Calculated properties

We ran PET-OMat-S (machine-learned potential) on rhombohedral PdCu (space group R-3m) (P = 6 GPa) and found that its V/N is 13.2 A^3/atom. In experiments on PdCu (Pm-3m) at ambient pressure, the volume is 13.34 Å³/atom (diffraction).
When cubic tin(II) selenide (space group Pm-3m) is calculated with GGA-PBEsol, the V/N is 23.3 A^3/atom. In the lab, SnSe (Fm-3m) shows a volume of 27.27 Å³/atom (diffraction).
When phi-AgIn2 (space group I4/mcm) (-0.75% uniaxial strain parallel to [001]) is calculated with r²SCAN, the V/N is 22.4 A^3/atom. Measurements on unstrained AgIn2 (I4/mcm) find a volume of 22.17 Å³/atom (diffraction).
We ran HSE on orthorhombic ordered Mg0.5Cd0.5S (space group Amm2) and found that its V/N is 25.8 A^3/atom.
We ran GAM on tetragonal silver antimony sulfide (space group P4mm) and found that its V/N is 24.6 A^3/atom. Experimentally, AgSbS2 (C2/c) has a volume of 23.17 Å³/atom (diffraction).
When Sr2ZnF6 (space group I4/mmm) is calculated with GGA-PBEsol, the V/N is 13.6 A^3/atom.
When tetragonal In3Sb2As (space group I4/mmm) (-0.8% uniaxial strain parallel to [110]) is calculated with GGA-PBEsol, the V/N is 25.6 A^3/atom.
We ran r2SCAN+rVV10 on InSnO3 (space group P-31m) (-1.6% biaxial strain in the (0001) plane) and found that its V/N is 16.8 A^3/atom.